Computed values

We ran PBEsol on monoclinic LiAgSe (P2$_1$, No. 4) and found that its volume per atom is 18.2 Å³ per atom.
When β-quartz germanium dioxide (P6$_2$22, No. 180) is calculated with PET-MAD-S 1.6 (machine-learned potential), the volume per atom is 16.4 Å³ per atom. Measurements on GeO2 (P42/mnm) find a volume of 9.26 Å³/atom (diffraction).
When Mo3Al5 (P4/mmm) is calculated with PBE, the volume per atom is 15.3 Å³ per atom.
When CuAu-ordered copper indium sulfide is calculated with PBE, the volume per atom is 21.8 Å³ per atom. Experiment gives CuInS2 (I-42d) a volume of 21.04 Å³/atom (diffraction).
We ran r²SCAN on trigonal ZrGeSi$_2$O$_8$ (P3, No. 143) and found that its volume per atom is 18.7 Å³ per atom.
We ran PBE on monoclinic Co$_2$Cu$_2$As (P2, No. 3) and found that its volume per atom is 12.9 Å³ per atom.
We ran PET-OMat-S (machine-learned potential) on InCuNiSn (F-43m) and found that its volume per atom is 17.9 Å³ per atom.
We ran MACE-MPA-0 (machine-learned potential) on orthorhombic NbMo (Cmmm, No. 65) and found that its volume per atom is 16.8 Å³ per atom.
We ran PBEsol on orthorhombic TiWO$_5$ (Amm2, No. 38) and found that its volume per atom is 12.9 Å³ per atom.
When orthorhombic Ti$_2$CdPb (Pmmm, No. 47) ((001)-plane biaxial strain: +0.75%) is calculated with PBEsol, the volume per atom is 19.1 Å³ per atom.
When hexagonal HgGaSSe (P$\bar{6}$m2, No. 187) is calculated with r2SCAN+D3(BJ), the volume per atom is 26.6 Å³ per atom.
We ran LDA on tetragonal ordered AlP$_{0.75}$As$_{0.25}$ (I$\bar{4}$2m, No. 121) ((001)-plane biaxial strain: -0.5%) and found that its volume per atom is 20.4 Å³ per atom.
We ran PBE on tetragonal GeHf$_5$N$_8$ (I$\bar{4}$, No. 82) and found that its volume per atom is 14.7 Å³ per atom.
We ran PBE+D3(BJ) on trigonal TaWS$_3$Se (P3m1, No. 156) ((0001)-plane biaxial strain: -0.5%) and found that its volume per atom is 18.5 Å³ per atom.
When orthorhombic PbSi$_3$C$_4$ (Amm2, No. 38) (Pm ordering) is calculated with PET-OMAD-S (machine-learned potential), the volume per atom is 12.1 Å³ per atom.
When monoclinic ordered Sn$_{0.5}$Ge$_{0.5}$ (P2, No. 3) is calculated with PBE, the volume per atom is 23.8 Å³ per atom.
When scheelite-type NaO$_4$I ((001)-plane biaxial strain: -3%) is calculated with optB88-vdW, the volume per atom is 14.0 Å³ per atom. In experiments on unstrained NaO4I (I41/a), the volume is 14.18 Å³/atom (diffraction).
When trigonal ordered Ge$_{0.75}$Si$_{0.25}$ (P3m1, No. 156) is calculated with LDA, the volume per atom is 21.2 Å³ per atom.
We ran PBEsol on monoclinic ordered Ta$_{0.6}$Nb$_{0.4}$C (C2/m, No. 12) and found that its volume per atom is 11.0 Å³ per atom.
We ran PBEsol on GeSiO4 (I41/amd) and found that its volume per atom is 9.3 Å³ per atom.
We ran PET-OMat-S (machine-learned potential) on tetragonal MoZrN$_2$ (P4/mmm, No. 123) and found that its volume per atom is 11.1 Å³ per atom.
When orthorhombic Ag$_3$Cu$_3$Sn$_2$ (Pmm2, No. 25) is calculated with PBEsol, the volume per atom is 16.1 Å³ per atom.
When cubic MgTaO$_3$ (Pm$\bar{3}$m, No. 221) is calculated with SCAN, the volume per atom is 12.4 Å³ per atom.
We ran PBE on monoclinic ZrMoSi$_4$ (P2, No. 3) ([001] axis strained uniaxially by -1.6%) and found that its volume per atom is 14.9 Å³ per atom.